r2SCAN meta-GGA run on Cu23Ag17 (P1, #1) finished: volume = 14 A^3/atom
r2SCAN meta-GGA run on ScAuIn (P-62c) finished: volume = 20 A^3/atom
r2SCAN meta-GGA run on Ta4FeCu (P4/mcc) finished: volume = 16 A^3/atom
r2SCAN0 run on PdPtF6 (R-3, #148) finished: volume = 13 A^3/atom; vs measured: volume 13.11 Å³/atom (diffraction)
r2SCAN meta-GGA run on Pt2Si (P-62m, #189) finished: volume = 15 A^3/atom; vs measured: Pt2Si (I4/mmm): volume 15.49 Å³/atom (diffraction)
r2SCAN meta-GGA run on YIrSi (P213, #198) finished: volume = 20 A^3/atom
r2SCAN meta-GGA run on Y31RuAg32 (Im-3m) finished: volume = 24 A^3/atom
r2SCANh run on ordered AgAlSe0.5S1.5 (C2, #5) finished: volume = 22 A^3/atom
r2SCAN+U run on Ga4V2O9 (P-3c1, #165) finished: volume = 10 A^3/atom
r2SCAN meta-GGA run on Sc2CS (R-3m, #166) finished: volume = 15 A^3/atom
HSE06 hybrid DFT run on Cu2ZnGeTe3S (Cm, #8) finished: volume = 25 A^3/atom
r2SCAN+rVV10 run on ordered CdSn0.5Si0.5P2 (I-4, #82) finished: volume = 23 A^3/atom
HSE06 hybrid DFT run on InAsTe3 (P21/c, #14) finished: volume = 37 A^3/atom
r2SCAN meta-GGA run on Mg6Sn2Ge (P-3m1, #164) finished: volume = 24 A^3/atom
r2SCAN meta-GGA run on La2HfSe5 (Pnma, #62) finished: volume = 25 A^3/atom
r2SCAN meta-GGA run on LiTa6O15 (Pmc21, #26) finished: volume = 13 A^3/atom